When monoclinic MoNbSe₂Te₂ (No. 10) is calculated with SevenNet-l3i5 (machine-learned potential), the bulk modulus is 16 GPa.
We ran PBEsol on B2 CuTi (starting prototype: CsCl) (remark: doubtful: it includes the strain energy of another functional's geometry) and found that its formation energy is -0.03 eV per atom. In experiments on CuTi (P4/nmm), the formation enthalpy is -22.2 kJ/mol, or -0.115 eV/atom (powder, calorimetry).
We ran PBE on tetragonal SnHfBa₂Se₆ (No. 123) (at 2.5 GPa) and found that its density of states within about 0.2 eV of the Fermi level is 0.454 states/eV per atom.
When cubic Co₂P (No. 225) ((001) plane strained biaxially by +2.25%) is calculated with PBEsol, the volume is 11.4 Å³ per atom. In the lab, unstrained Co2P (Pnma) shows a volume of 10.92 Å³/atom (diffraction).
We ran EAM (force field) on tetragonal Ni₂Fe (No. 139) ((001) plane strained biaxially by +1.6%) and found that its energy relative to the unstrained cell is 3.427 meV/atom and its mean in-plane stress, positive in tension is 3.134 GPa.
When corundum-type Ti2O3 (R-3c) is calculated with PBEsol, the volume is 10.2 Å³ per atom. As measured, Ti2O3 (R-3c) has a volume of 10.53 Å³/atom (diffraction).
When orthorhombic NbRuO₄ (No. 65) (lattice parameters set to TaNbO₄ values) is calculated with PBE, the density of states within about 0.2 eV of the Fermi level is 0.621 states/eV per atom.
We ran PBEsol on naquite (FeSi) and found that its lattice constant a is 4.402 Å, its density is 6.536 g/cm³, its mean distance to the nearest neighbour is 2.256 Å and its shortest distance from Fe to another atom is 2.256 Å. As measured, FeSi (P213) has a = 4.489 Å (B20, 298 K) and a density of 6.21 g/cm³ (cubic).
When trigonal ordered ZnS₀.₈₇₅Te₀.₁₂₅ (No. 156) (uniaxial [11-20] strain of +1.2%) is calculated with MACE-MPA-0 (machine-learned potential), the volume is 21.3 Å³ per atom.
We ran r²SCAN+SOC on orthorhombic TiZr₂Sr₃O₉ (No. 65) (under +2.25% shear between [010] and [100]) and found that its electron effective mass is 0.75 electron masses.
When hexagonal ReB₂ (No. 194) (at 6 GPa) is calculated with r2SCAN, the change in volume is -1.637 %.
When orthorhombic ReMoW₂S₈ (No. 25) (uniaxial [100] strain of +1.5%) is calculated with PBE+D3(BJ), the lattice constant a is 3.186 Å, the lattice constant b is 12.07 Å, the lattice constant c is 5.444 Å, the density is 7.192 g/cm³, the mean distance to the nearest neighbour is 2.395 Å and the shortest distance from Re to its first shell of neighbours is 2.363 Å.
When monoclinic ordered Ga₀.₂₅Al₀.₇₅N (No. 8) ((001) plane strained biaxially by +1.2%) is calculated with PBEsol, the lattice constant a is 11.59 Å, the lattice constant b is 3.168 Å, the lattice constant c is 5.398 Å, the density is 3.953 g/cm³, the mean distance to the nearest neighbour is 1.904 Å and the shortest distance from Al to its first shell of neighbours is 1.895 Å.
We ran r2SCAN on rhombohedral ZnCs₄PAs (No. 160) and found that its volume is 44.6 Å³ per atom.
When Mo2HfCN2 (P3m1) is calculated with PET-OMAD-S (machine-learned potential), the bulk modulus is 302 GPa.
When vacancy-ordered double perovskite Cs2SnCl6 (Fm-3m) is calculated with PBEsol, the volume is 30.6 Å³ per atom. Experiment gives it a volume of 30.77 Å³/atom (diffraction).
We ran rSCAN on a freestanding sheet of CdH₂O₂ and found that its ionization energy is 4.70 eV.
When trigonal PtCs₂C₂ (No. 164) is calculated with CHGNet 0.3.0 (machine-learned potential) (remark: without LO-TO splitting), the highest zone-center phonon is 1697 cm⁻¹. As measured, it has a highest zone-centre phonon of 1835 cm⁻¹ (powder, Raman).
When monoclinic HfSe₂ (No. 14) ((100) plane strained biaxially by -2%) is calculated with r2SCAN (remark: doubtful), the static dielectric constant is 21.5. Experimentally, unstrained HfSe2 (CdI2 type, P-3m1) has a static permittivity of 38.2 (in the basal plane, 298 K, from oscillator fit to reflectance, infrared reflectance).
We ran PBEsol on InBNP (P3m1) (-2.4% biaxial strain in the (0001) plane, other dimensions held) and found that its energy relative to the unstrained cell is 17.20 meV/atom and its mean in-plane stress, positive in tension is -8.632 GPa.
When tetragonal Ni₂Pt₃Mn₃ (No. 99) is calculated with SevenNet-0 (machine-learned potential) (remark: not the ground state), the formation energy is -0.11 eV per atom.
We ran PBEsol on Ti3Co3GeSi2 (P-62m) and found that its volume is 12.9 Å³ per atom.
When cubic AlScLa₂O₆ (No. 225) (lattice parameters set to La₂FeAlO₆ values) is calculated with PBEsol, the mean distance to the nearest neighbour is 2.016 Å and the mean distance from the Sc site to its 6 nearest neighbours is 1.983 Å.
We ran LDA on hexagonal B₂NAs (No. 187) and found that its volume is 12.8 Å³ per atom.
When orthorhombic NbScSr₂O₆ (No. 38) is calculated with PBEsol (remark: doubtful), the hole mass (harmonic mean over directions) is 1.450 m_e.
We ran PET-OMat-S (machine-learned potential) on Ga5NAs4 (R3m) and found that its volume is 21.3 Å³ per atom.
When Fe2Pd (I4/mmm) is calculated with WC, the density of states within about 0.2 eV of the Fermi level is 0.811 states/eV per atom, the mean Fermi velocity is 3.498 10⁵ m/s, the spin polarisation near the Fermi level is -58.75 % and the largest spin moment on one atom is 2.704 μB.
When O3-VNaS₂ (No. 166) is calculated with revPBE (remark: not the ground state), the density of states within about 0.2 eV of the Fermi level is 1.091 states/eV per atom, the mean Fermi velocity is 0.738 10⁵ m/s, the spin polarisation near the Fermi level is 100 % and the largest spin moment on one atom is 2.078 μB.
When CrSe2 (P63/mmc) (-2% biaxial strain in the (0001) plane) is calculated with r²SCAN+rVV10 (remark: without LO-TO splitting), the highest zone-center phonon is 414 cm⁻¹.
We ran vdW-DF-cx on HfTi2MoN4 (P3m1) and found that its volume is 10.1 Å³ per atom.
We ran PBEsol on a freestanding sheet of WSeTe (under an in-plane biaxial strain of +4.8%) and found that its lowest optical phonon at the zone centre (negative if imaginary) is 136.4 cm⁻¹.
When orthorhombic CuScSTe (No. 25) (uniaxial [001] strain of -3%) is calculated with r2SCAN, the lattice constant a is 4.067 Å, the lattice constant b is 4.842 Å, the lattice constant c is 4.356 Å, the density is 5.191 g/cm³, the mean distance to the nearest neighbour is 2.460 Å and the shortest distance from S to its first shell of neighbours is 2.321 Å.